First-principles data

| Compound | Space group | Case | Theory | Remark | Cell volume per atom [A^3/atom] | expt. |
|---|---|---|---|---|---|---|
| V6Cu6B | Fd-3m, no. 227 | - | DFT (PBE) | - | 12.5 | - |
| ordered Ge0.5Si0.5O2 | Cmmm, no. 65 | -2% biaxial strain in the (100) plane | rigid-ion Morse (force field) | - | 8.7 | - |
| ordered CdSe0.8Te0.2 | C2/m, no. 12 | at 0.5 GPa | PET-MAD-S 1.6 (machine-learned potential) | - | 23.8 | - |
| Fe5ZnO8 | F-43m, no. 216 | -0.5% uniaxial strain along [111] | MACE-MPA-0 (machine-learned potential) | not the ground state | 11.5 | - |
| GaSb-I | - | +1.6% uniaxial strain along [001] | DFT (PBE) | - | 30.5 | - |
| CoPt2Ni3 | Cm | - | EAM (force field) | - | 11.9 | - |
| AgAuPdSn | Pm, no. 6 | - | DFT (PBEsol) | - | 17.3 | - |
| TiPtS4 | P2/m, no. 10 | - | r2SCAN+D3(BJ) | - | 19.1 | - |
| ordered Hf0.5Ti0.5Se2 | Cmmm, no. 65 | +4.5% uniaxial strain along [100] | DFT-LDA | - | 23.9 | - |
| thenardite (Na2SO4) | - | +1.5% biaxial strain in the (001) plane | DFT (PBEsol) | - | 13.1 | unstrained Na2SO4 (Fddd): volume = 12.67 Å³/atom (diffraction) |
| L12 PdCu3 | - | - | DFT (PBE) | - | 12.8 | volume = 12.56 Å³/atom (diffraction) |
| TaWS2Se2 | P3m1, no. 156 | +3% biaxial strain in the (0001) plane | PBE+D3(BJ) | - | 20.3 | - |
| KGd2Cu3S5 | Cmcm, no. 63 | - | PBE+U | - | 21.0 | - |
| K2Na2OI2 | I4/mmm, no. 139 | - | r2SCAN+rVV10 | - | 30.0 | - |
| hexagonal antiperovskite LiBa3N | - | - | PET-OMat-S (machine-learned potential) | - | 41.2 | - |
| ordered Hf0.4Ti0.6N | I4/mmm, no. 139 | +2.25% uniaxial strain along [100] | PET-MAD-S 1.6 (machine-learned potential) | - | 10.6 | - |
| CuSn | Pm-3m, no. 221 | - | RPBE | - | 19.8 | CuSn (P63/mmc): volume = 19.33 Å³/atom (diffraction) |
| L12 Mg3Sn | - | - | DFT (PBE) | - | 22.6 | - |
| hexagonal WO3 | P6/mmm, no. 191 | at 6 GPa | DFT-LDA | - | 14.3 | WO3 (P6/mmm) at ambient pressure: volume = 14.99 Å³/atom (diffraction) |
| Ag2PbSnS4 | C2/m | +0.8% uniaxial strain along [100] | PET-MAD-S 1.6 (machine-learned potential) | - | 21.3 | - |
| Li2SbOF5 | P31 | +0.8% biaxial strain in the (0001) plane | DFT (PBE) | - | 11.7 | - |
| Hf2Zr3TaN6 | P3m1, no. 156 | - | AM05 | - | 11.4 | - |
| PbAs2O6 | P-31m | at 10 GPa | DFT (PBE) | - | 12.3 | - |
| Al3Ge | P6_3/mmc, no. 194 | - | r2SCAN meta-GGA | - | 16.6 | - |
| cubic Mg2Ge | - | - | DFT (PBEsol) | - | 21.4 | - |
| Sr2TiSnO6 | P4/mmm, no. 123 | at 2 GPa | WC | - | 12.6 | - |
| NbMo2N3 | P-3m1, no. 164 | - | PET-MAD-S 1.6 (machine-learned potential) | - | 10.3 | - |
| RuO4 | C2/c, no. 15 | +1.5% biaxial strain in the (100) plane | r2SCAN+D3(BJ) | - | 14.9 | - |
| InGa2As3 | P3m1, no. 156 | - | DFT (PBEsol) | - | 24.5 | - |
| HgBe3S2Se2 | Pmm2 | -2% biaxial strain in the (010) plane | PET-OMAD-S (machine-learned potential) | - | 17.4 | - |
| Cd2PCl | P3m1, no. 156 | - | DFT-LDA | - | 26.4 | - |
| CrTiZrN3 | Imm2, no. 44 | - | SevenNet-0 (machine-learned potential) | - | 10.4 | - |